Simulation summary

Be2AsBr (space group I-42d); r2SCAN+rVV10; atomic volume 18 Å^3/atom
Ca2GaSi3 (space group Imm2), (010) surface; r2SCAN; work function 3.3 eV
ordered Sc<sub>0.25</sub>Al<sub>0.75</sub>N (space group Cm), (31-3) facet; r2SCAN+rVV10; specific surface energy 2.1 J/m2
Cu11Mg2BeInSn5Te20 (space group I-4); r2SCAN; volumetric mass density 5.74 g/cm3; formation energy ΔE<sub>cp</sub> relative to the most competing phases 25 meV atom⁻¹; E<sub>coh</sub> per atom 3.13 eV per atom; D(E<sub>F</sub>) 0.06 per eV per atom
Gd<sub>8</sub>Si<sub>4</sub>O<sub>19</sub> (space group P1); HSE06; calculated E<sub>g</sub> 3.7 eV
LiNbO2 (space group P63/mmc); HSE06; atomic volume 9 Å^3/atom; vs experiment: volume = 9.66 Å³/atom (diffraction)
SrPdSi (space group P2<sub>1</sub>3), (211) facet; r2SCAN; specific surface energy 1.1 J/m2
trisodium niobate (space group C2/m); r2SCAN; magnetization M 0.0 μB/atom